First-principles data

With PBEsol, we obtain for ordered Sr0.5Ca0.5TiO3 (No. 63) a length of lattice vector a of 7.690 Å, a b of 7.721 Å, a lattice parameter c of 7.718 Å, a calculated density of 4.630 g/cm^3, an avg. NN distance r_NN of 2.058 Å and a minimum distance from Ti to its nearest neighbors of 1.942 Å.
With LDA, we obtain for ordered W0.25Mo0.75N (No. 44) (-1.2% uniaxial strain along [001]) a length of lattice vector a of 2.844 Å, a b of 11.33 Å, a lattice parameter c of 4.852 Å, a calculated density of 11.21 g/cm^3, an avg. NN distance r_NN of 2.143 Å and a minimum distance from Mo to its nearest neighbors of 2.143 Å.
Calculations on TiNiSi2 (No. 123) with PBE yield a length of lattice vector a of 3.812 Å, a lattice parameter c of 3.536 Å, a calculated density of 5.258 g/cm^3 and an avg. NN distance r_NN of 2.600 Å.
With PBEsol, we obtain for ordered Hf0.5Ti0.5Si (No. 11) (+1.6% biaxial strain in the (001) plane) a length of lattice vector a of 5.180 Å, a b of 3.744 Å, a lattice parameter c of 6.586 Å, a calculated density of 7.349 g/cm^3, an avg. NN distance r_NN of 2.543 Å and a minimum distance from Ti to its nearest neighbors of 2.594 Å.
With PBEsol, we obtain for La2ScIn9 (No. 164) a length of lattice vector a of 6.552 Å, a lattice parameter c of 8.009 Å, a calculated density of 7.563 g/cm^3, an avg. NN distance r_NN of 3.197 Å, a minimum distance from In to its nearest neighbors of 3.170 Å and a first-shell In bond distance (max.) of 3.412 Å.
Calculations on Co3NiSi8 (I4/mmm) with PBE yield a length of lattice vector a of 5.367 Å, a lattice parameter c of 10.75 Å, a calculated density of 4.934 g/cm^3, an avg. NN distance r_NN of 2.321 Å, a minimum distance from Co to its nearest neighbors of 2.319 Å and a first-shell Co bond distance (max.) of 2.319 Å.
When NiO (R-3m) is measured, a = 4.18 Å (NaCl type, rhombohedrally distorted) and the density is 6.79 g/cm³ (trigonal, 296 K, X-ray density). Calculations on NiO (No. 166) with PBE yield a length of lattice vector a of 2.971 Å, a lattice parameter c of 7.227 Å, a calculated density of 6.735 g/cm^3 and an avg. NN distance r_NN of 2.096 Å.
Calculations on Pb2SnHfO6 (No. 160) with PBE yield a length of lattice vector a of 5.862 Å, a lattice parameter c of 14.57 Å, a calculated density of 9.276 g/cm^3 and an avg. NN distance r_NN of 2.138 Å.
With PBEsol, we obtain for La2RuAlO6 (No. 123) (at 3 GPa) a length of lattice vector a of 3.835 Å, a lattice parameter c of 7.657 Å, a calculated density of 7.399 g/cm^3, an avg. NN distance r_NN of 2.047 Å and a mean bond length between the Ru site and its 6 nearest neighbours of 1.944 Å.
Calculations on InGaSSe (P3m1) (-1.2% biaxial strain in the (0001) plane) with PBE+D3(BJ) yield a length of lattice vector a of 3.775 Å, a lattice parameter c of 32.37 Å, a calculated density of 4.915 g/cm^3, an avg. NN distance r_NN of 2.496 Å, a minimum distance from Se to its nearest neighbors of 2.474 Å and a first-shell Se bond distance (max.) of 2.610 Å.
Calculations on Hf2P3I3 (No. 6) (+1% biaxial strain in the (001) plane) with PBE+D3(BJ) yield a length of lattice vector a of 7.932 Å, a b of 3.694 Å, a lattice parameter c of 8.792 Å, a calculated density of 5.869 g/cm^3, an avg. NN distance r_NN of 2.549 Å and a minimum distance from P to its nearest neighbors of 2.205 Å.
Calculations on Fe5ZnO8 (No. 216) with PBE yield a length of lattice vector a of 8.463 Å, a calculated density of 5.178 g/cm^3, an avg. NN distance r_NN of 1.964 Å, a minimum distance from Zn to its nearest neighbors of 1.967 Å and a first-shell Zn bond distance (max.) of 1.967 Å.
With LDA, we obtain for ordered GaP0.75As0.25 (No. 25) a length of lattice vector a of 3.854 Å, a b of 7.708 Å, a lattice parameter c of 5.446 Å, a calculated density of 4.586 g/cm^3 and an avg. NN distance r_NN of 2.347 Å.
Calculations on Cu2SeBr2 (No. 47) with r2SCAN+D3(BJ) yield a length of lattice vector a of 3.733 Å, a b of 3.828 Å, a lattice parameter c of 9.217 Å, a calculated density of 4.613 g/cm^3, an avg. NN distance r_NN of 2.352 Å and a minimum distance from Se to its nearest neighbors of 2.357 Å.
Experiment gives unstrained In2O3 (α, corundum, R-3c) a = 5.487, c = 14.51 Å and a density of 7.3115 g/cm³. With PBEsol, we obtain for corundum-type In2O3 (-2.4% biaxial strain in the (0001) plane) a length of lattice vector a of 5.386 Å, a lattice parameter c of 14.94 Å, a calculated density of 7.369 g/cm^3, an avg. NN distance r_NN of 2.112 Å, a minimum distance from O to its nearest neighbors of 2.112 Å and a first-shell O bond distance (max.) of 2.242 Å.
With PBEsol, we obtain for Cs2Ge2Cl3Br3 (P-4m2) a length of lattice vector a of 5.346 Å, a lattice parameter c of 10.70 Å, a calculated density of 4.112 g/cm^3 and an avg. NN distance r_NN of 2.873 Å.
Calculations on NiCuAl6 (No. 187) (at 12 GPa) with LDA yield a length of lattice vector a of 4.099 Å, a lattice parameter c of 7.260 Å, a calculated density of 4.465 g/cm^3, an avg. NN distance r_NN of 2.360 Å, a minimum distance from Ni to its nearest neighbors of 2.345 Å and a first-shell Ni bond distance (max.) of 2.680 Å.
With PBE, we obtain for LaYAl2O6 (No. 155) (-0.5% uniaxial strain along [0001]) a length of lattice vector a of 5.375 Å, a lattice parameter c of 12.95 Å, a calculated density of 5.806 g/cm^3, an avg. NN distance r_NN of 2.004 Å, a minimum distance from Al to its nearest neighbors of 1.908 Å and a first-shell Al bond distance (max.) of 1.933 Å.
With PBE, we obtain for MnRh2Cu2 (No. 123) a length of lattice vector a of 3.069 Å and a lattice parameter c of 13.99 Å.
With PBEsol, we obtain for VZr (No. 221) a length of lattice vector a of 3.318 Å, a calculated density of 6.465 g/cm^3, an avg. NN distance r_NN of 2.873 Å, a minimum distance from V to its nearest neighbors of 2.873 Å and a first-shell V bond distance (max.) of 2.873 Å.
With PBEsol, we obtain for Mn4Co4CN (P4/mmm) a length of lattice vector a of 3.683 Å, a lattice parameter c of 7.535 Å, a calculated density of 7.824 g/cm^3 and an avg. NN distance r_NN of 1.998 Å.
Calculations on kieserite-type H2CoSeO5 with PBE yield a length of lattice vector a of 7.086 Å, a b of 8.167 Å, a lattice parameter c of 7.659 Å, a calculated density of 3.646 g/cm^3, an avg. NN distance r_NN of 1.496 Å and a cell angle beta (conventional cell) of 115.4 deg.
Calculations on NiAuSn6Bi2 (No. 5) (-0.75% biaxial strain in the (010) plane) with PBEsol yield a length of lattice vector a of 6.436 Å, a b of 11.83 Å, a lattice parameter c of 6.417 Å, a calculated density of 9.419 g/cm^3, an avg. NN distance r_NN of 2.731 Å and a minimum distance from Ni to its nearest neighbors of 2.658 Å.
Calculations on MgEuGa (No. 62) with PBE+U yield a length of lattice vector a of 7.906 Å, a b of 4.743 Å and a lattice parameter c of 8.523 Å.
With r2SCAN, we obtain for Ni4GeSi3 (R3) (-1.2% biaxial strain in the (0001) plane) a length of lattice vector a of 6.284 Å, a lattice parameter c of 8.005 Å, a calculated density of 7.126 g/cm^3, an avg. NN distance r_NN of 2.344 Å, a minimum distance from Ge to its nearest neighbors of 2.427 Å and a first-shell Ge bond distance (max.) of 2.445 Å.
Experiment gives unstrained SrSbSe2F (P4/nmm) a = 4.193, c = 14.214 Å (powder diffraction). Calculations on SrSbSe2F (No. 129) (-1.2% biaxial strain in the (001) plane) with PBE+D3(BJ) yield a length of lattice vector a of 4.027 Å, a lattice parameter c of 14.42 Å, a calculated density of 5.487 g/cm^3, an avg. NN distance r_NN of 2.589 Å, a minimum distance from Sb to its nearest neighbors of 2.550 Å and a first-shell Sb bond distance (max.) of 2.550 Å.
With rev-vdW-DF2, we obtain for In2B3N5 (No. 42) (at 1.5 GPa) a length of lattice vector a of 6.118 Å, a b of 14.24 Å, a lattice parameter c of 5.128 Å, a calculated density of 4.938 g/cm^3, an avg. NN distance r_NN of 1.572 Å and a minimum distance from In to its nearest neighbors of 1.977 Å.
Calculations on SnGe4STe4 (R3m) with rVV10 yield a length of lattice vector a of 4.249 Å, a lattice parameter c of 55.17 Å, a calculated density of 5.497 g/cm^3 and an avg. NN distance r_NN of 2.854 Å.
Calculations on Pb2FeTaO6 (No. 123) (+0.8% biaxial strain in the (001) plane) with PBEsol (remark: not the ground state) yield a length of lattice vector a of 3.974 Å, a lattice parameter c of 7.955 Å, a calculated density of 9.874 g/cm^3, an avg. NN distance r_NN of 2.111 Å, a minimum distance from Pb to its nearest neighbors of 2.630 Å and a first-shell Pb bond distance (max.) of 3.005 Å.
With PBE+D3(BJ), we obtain for W3MoS2Se6 (P3m1) (-1.2% uniaxial strain along [11-20]) a length of lattice vector a of 3.239 Å, a lattice parameter c of 25.24 Å, a calculated density of 8.644 g/cm^3, an avg. NN distance r_NN of 2.485 Å, a minimum distance from Mo to its nearest neighbors of 2.513 Å and a first-shell Mo bond distance (max.) of 2.523 Å.
With PBE, we obtain for TaNbMo2As4 (Pm) (-1.2% biaxial strain in the (001) plane) a length of lattice vector a of 6.044 Å, a b of 3.414 Å, a lattice parameter c of 6.607 Å, a calculated density of 9.323 g/cm^3, an avg. NN distance r_NN of 2.549 Å and a minimum distance from Ta to its nearest neighbors of 2.573 Å.
With LDA, we obtain for Ba2FeTaO6 (No. 123) a length of lattice vector a of 3.954 Å, a lattice parameter c of 8.073 Å, a calculated density of 7.994 g/cm^3 and an avg. NN distance r_NN of 2.113 Å.